DFT results

| Compound | Space group | Case | Method | Remark | Result | expt. |
|---|---|---|---|---|---|---|
| ScIn$_{3}$O$_{6}$ | R3 | - | MACE-MPA-0 (machine-learned potential) | - | elastic constant C$_{44}$ 63.55 GPa; Hill-averaged Poisson ratio 0.318; speed of sound (longitudinal, polycrystalline) 6.239 km s⁻¹; transverse elastic wave velocity in the polycrystal 3.224 km s⁻¹; Debye characteristic temperature from elastic data 457.9 K | - |
| YAl$_{4}$N$_{5}$ | I4/mmm | - | r2SCAN | - | electron band mass 0.25 mₑ | - |
| Fe2Co2PtNi7 | Pmm2 | +4.5% biaxial strain in the (001) plane | PET-OMat-S (machine-learned potential) | - | strain-induced change in total energy 26.58 meV atom⁻¹; average in-plane stress (tensile positive) 7.425 GPa | - |
| α-CdSO4 | - | - | HSE06@PBE | - | calculated minimum direct band gap 5.097 eV | - |
| InTe-II | - | - | rVV10 | - | near-Fermi-level density of states (DOS, window half-width ≈ 0.2 eV) 0.514 states/eV per atom; mean Fermi velocity ⟨v$_{F}$⟩ 9.138 10⁵ m/s | - |
| MnFePtCo | Pmmm | - | PBEsol | - | a-axis length 3.653 angstrom; b lattice parameter 3.660 angstrom; c lattice constant 7.183 angstrom; ρ 12.62 g/cm3; mean distance to the closest neighbouring atom 2.561 angstrom; smallest first-neighbour distance of manganese 2.561 angstrom | - |
| Ni$_{3}$Fe | R-3m | (0001) biaxial strain, ε = +1% | SevenNet-0 (machine-learned potential) | - | V/N 11.1 Å3/atom | unstrained Ni3Fe (Pm-3m): volume = 11.14 Å³/atom (diffraction) |
| ordered Ge$_{0.25}$Si$_{0.75}$O$_{2}$ | Cmmm | +1.6% biaxial strain in (001), no Poisson relaxation | PBEsol | without LO-TO splitting | ω$_{max}$(Γ) 861 1/cm | - |
| Ga$_{2}$NP | R3m | - | r2SCAN | - | ΔH$_{f}$ -0.31 eV/atom | - |
| Sn5Si9 | R3m | - | GFN1-xTB (tight binding) | - | V/N 25.2 Å3/atom | - |
| RuCo$_{3}$ | C2/m | at the lattice parameters of FeCo$_{3}$ | PBEsol | - | net spin moment 0.77 μ_B/atom | - |
| CaCdCl4 | - | sheet, -1.5% uniaxial strain in its plane, at right angles to a shortest lattice vector | HSE06 | - | calculated minimum direct band gap 5.588 eV | - |